Compound	Space group	System	Theory	Remark	Result	observed
MoSi2-type Cr$_{2}$Al	-	under uniaxial strain of +1% in the [001] direction	DFT-r2SCAN	-	density of states within about 0.2 eV of the Fermi energy 0.778 states/eV per atom; Fermi-surface average of v$_{F}$ 3.051 10⁵ m/s; E$_{strain}$ 0.920 meV atom⁻¹; σ$_{uniaxial}$ (tensile > 0) 2.401 GPa	-
Cs$_{2}$CaMn$_{2}$Te$_{4}$	C2/m	-	DFT-r2SCAN	-	cell parameter a 17.23 angstrom; unit cell dimension b 4.566 angstrom; length of lattice vector c 9.014 angstrom; theoretical density 4.578 g/cm3; average nearest-neighbor distance 3.018 angstrom; cell angle beta (conventional cell) 108.7 °	-
Ba$_{6}$GaBiSb	P$\bar{6}$	-	vdW-DF	-	density of states within about 0.2 eV of the Fermi energy 1.022 states/eV per atom	-
AuSn4	I41/a	-	LAK	doubtful: it includes the strain energy of another functional's geometry	enthalpy of formation 0.3 eV per atom	AuSn4 (η, PtSn4 type, Aea2): formation enthalpy = -39.5 kJ/mol
ScMn2In4	I4/mmm	-	rev-vdW-DF2	-	net magnetic moment μ 0.9 μ_B/atom	-
CaPbMo$_{2}$O$_{8}$	I$\bar{4}$	-	DFT-HSE06	-	cell parameter a 5.365 angstrom; length of lattice vector c 11.82 angstrom; theoretical density 5.534 g/cm3; average nearest-neighbor distance 1.896 angstrom	-
Sb$_{2}$S$_{3}$	-	2D sheet, uniaxial Δa/a$_{0}$ = -1.6%, with a the shortest lattice vector	DFT-PBEsol	-	ionization potential 5.3 eV	-
Ir8Ni	I4/mmm	at 5 GPa	DFT-PBEsol	-	density of states within about 0.2 eV of the Fermi energy 1.066 states/eV per atom	-
VW$_{3}$N$_{5}$	Cm	-	DFT-r2SCAN	-	mean atomic volume 10 Å^3/atom	-
Cr$_{2}$Pd$_{2}$AgAu$_{3}$	Fmmm	-	rVV10	-	net magnetic moment μ 1.0 μ_B/atom	-
NbPtCu4	F-43m	+3.6% biaxial strain in the (001) plane, other dimensions held	SG4	-	calculated band gap E$_{g}$ 0.0 eV	-
MgPt2	Pnma	-	DFT-PBEsol	-	mean atomic volume 15 Å^3/atom	-
Co$_{2}$AgCuAl$_{6}$	P3m1	pressure: 12 GPa	DFT-PBEsol	-	density of states within about 0.2 eV of the Fermi energy 0.346 states/eV per atom	-
Mn$_{14}$FeCo	P4/mmm	-	MACE-MPA-0 (machine-learned potential)	without LO-TO splitting	highest phonon wavenumber at q = 0 (without LO–TO splitting) 199 cm-1	-
Cu2CoSn	R3m	at 2.5 GPa	DFT-PBEsol	-	mean atomic volume 13 Å^3/atom	-
BaAs$_{2}$Nb$_{2}$O$_{9}$	I4/mmm	-	vdW-DF	doubtful: it includes the strain energy of another functional's geometry	enthalpy of formation -2.2 eV per atom	-
C$_{14}$H$_{4}$S$_{12}$	P$\bar{1}$	under uniaxial strain of +3% in the [010] direction	HSE06+D3	doubtful: the cells may differ in a second way, such as a distortion that only some of them made, so their differences needn't come from the stated change	cell parameter a 6.289 angstrom; length of lattice vector c 12.28 angstrom; theoretical density 1.875 g/cm3; mean lateral strain ε$_{lat}$ -0.679 %	-
Nb$_{2}$As$_{2}$P	Cm	-	DFT-r2SCAN	-	theoretical density 6.606 g/cm3; average nearest-neighbor distance 2.465 angstrom; cell parameter a 18.70 angstrom; unit cell dimension b 3.458 angstrom; length of lattice vector c 6.016 angstrom; cell angle beta (conventional cell) 108.6 °	-
Te2Se	P-3m1	-	DFT-r2SCAN	-	calculated band gap E$_{g}$ 0.0 eV	-
YNi$_{2}$P$_{2}$	P4/nmm	-	DFT-PBEsol	-	mean atomic volume 14 Å^3/atom	-
B1 CdO	-	+1.6% (001) biaxial strain	SevenNet-l3i5 (machine-learned potential)	-	mean atomic volume 14 Å^3/atom	unstrained CdO (Fm-3m): volume = 12.94 Å³/atom (diffraction)
Fe$_{2}$PtNi$_{4}$	Imm2	-	DFT-PBEsol	-	density of states within about 0.2 eV of the Fermi energy 1.026 states/eV per atom; spin polarization ratio near the Fermi energy -63.72 %; maximum spin magnetic moment on a single atom 2.698 Bohr magnetons	-
HfZrSnS$_{6}$	R$\bar{3}$	-	r2SCAN+D3(BJ)	-	m$_{h}$* (harmonic average over directions) 0.890 m_0	-
Sr$_{2}$IrGe	R3m	-	DFT-r2SCAN	-	enthalpy of formation -0.6 eV per atom	-